Calculated properties

| crystal | space group | case | method | remark | calculated band gap [eV] | experiment |
|---|---|---|---|---|---|---|
| GaBP2 | R3m, No. 160 | +1.8% shear strain between [0001] and [1-100] | DFT-PBEsol | - | 0.2 | - |
| MgZnO2 | R3m | -0.75% biaxial strain in the (0001) plane | DFT-PBEsol | - | 1.6 | Mg0.5Zn0.5O (alloy): band gap 4.5 eV (film, metastable solid solution) |
| D022 NbAl3 | I4/mmm | at 5 GPa | DFT (LDA) | - | 0.0 | NbAl3 (tI8 (Al3Ti type), I4/mmm) at ambient pressure: band gap 0 eV (a metal, no gap) |
| c-boron nitride | - | -4.5% biaxial strain in the (001) plane | HSE06@PBE | - | 5.3 | unstrained BN (zincblende, F-43m): band gap 6.4 eV (300 K) |
| Cs2Sb2Al2O7 | P-3m1, No. 164 | - | WC | - | 3.6 | - |
| 3R-CuLaO2 | - | - | PBE+U | - | 3.1 | - |
| antifluorite lithium sulfide | Fm-3m, No. 225 | - | PBE0@PBE | - | 5.0 | - |
| GeSiC2 | R3m | +1% biaxial strain in the (0001) plane | PBE0@PBE | - | 1.8 | - |
| alpha-germanium telluride | R3m, No. 160 | -2% biaxial strain in the (0001) plane | hybrid DFT (HSE06) | doubtful: the step to a band edge, which was taken from another method's bands, may not hold here | 0.4 | unstrained GeTe (R3m): optical gap 0.8 eV (crystalline, approximate absorption edge, probably Burstein-shifted above the true gap) |
| SrCd2P2 | P-3m1 | - | HSE06@PBE | - | 1.6 | band gap 1.29 eV (a direct gap, at 298 K, by photoluminescence, on a powder) |
| ZnSc | Fd-3m, No. 227 | on the lattice of LiZn | DFT-PBEsol | - | 0.0 | - |
| beryllium | P63/mmc, No. 194 | +1.2% uniaxial strain along [0001] | DFT (r2SCAN) | - | 0.0 | unstrained Be (P63/mmc): band gap 0 eV (a metal, no gap) |
| rocksalt strontium selenide | - | +0.75% uniaxial strain along [001] | GW (G₀W₀@PBEsol) | - | 3.4 | unstrained SrSe (NaCl structure, Fm-3m): band gap 3.81 eV (2 K, indirect, X-Gamma) |
| AlScN2 | P-4m2, No. 115 | -0.8% biaxial strain in the (001) plane | r²SCAN+rVV10 | - | 2.5 | - |
| rocksalt strontium oxide | Fm-3m, No. 225 | - | HSE06@PBE | - | 5.0 | band gap 6.0 eV (NaCl type, approximate) |
| Rb2SiF6 | Fm-3m | - | hybrid DFT (HSE06) | - | 9.6 | - |
| cubic Laves phase Ni2Y | - | - | DFT (r2SCAN) | - | 0.0 | - |
| NaRb3Br4 | Pm-3m, No. 221 | - | DFT (LDA) | - | 3.7 | - |
| rocksalt calcium selenide | - | at 1 GPa | GW (G₀W₀@PBE) | - | 3.5 | CaSe (NaCl type, Fm-3m) at ambient pressure: band gap 3.85 eV (single crystal, 2 K, indirect, X conduction band to Gamma valence band) |
| BiRbS2 | R-3m, No. 166 | - | GW (G₀W₀@PBE) | - | 2.1 | band gap 1.36 eV (300 K, thermal gap) |
| boron antimonide | F-43m, No. 216 | - | HSE06@PBE | - | 1.2 | - |
| Sc2SbP | P4/mmm, No. 123 | - | DFT-PBE | - | 0.0 | - |
| TiRu2 | I4/mcm | on the lattice of TiSb2 | DFT (r2SCAN) | - | 0.0 | - |
| B3PAsSb | Imm2, No. 44 | - | HSE06@PBE | - | 1.2 | - |
| AlGa2InAs4 | I-42m, No. 121 | - | PBE0@PBE | - | 1.8 | - |
| cubic BaCl2 | Fm-3m | - | GW (G₀W₀@PBE) | - | 7.9 | - |
| zinc oxide | - | +2.4% biaxial strain in the (0001) plane | GW (G₀W₀@PBE) | - | 2.0 | unstrained ZnO (P63mc): band gap 3.2 eV (bulk) |
| Pb3La | Pm-3m, No. 221 | - | DFT (r2SCAN) | - | 0.0 | band gap 0 eV (a metal, no gap) |
| ScGaN2 | P3m1 | - | GW (G₀W₀@PBE) | - | 3.1 | - |
| KRbF2 | P4/mmm, No. 123 | - | DFT-PBEsol | - | 5.7 | - |
| AuLaGe | P63mc, No. 186 | - | r²SCAN+SOC | - | 0.0 | - |
| 2H-NbLiS2 | - | at 3 GPa | GW (G₀W₀@PBE) | - | 1.1 | - |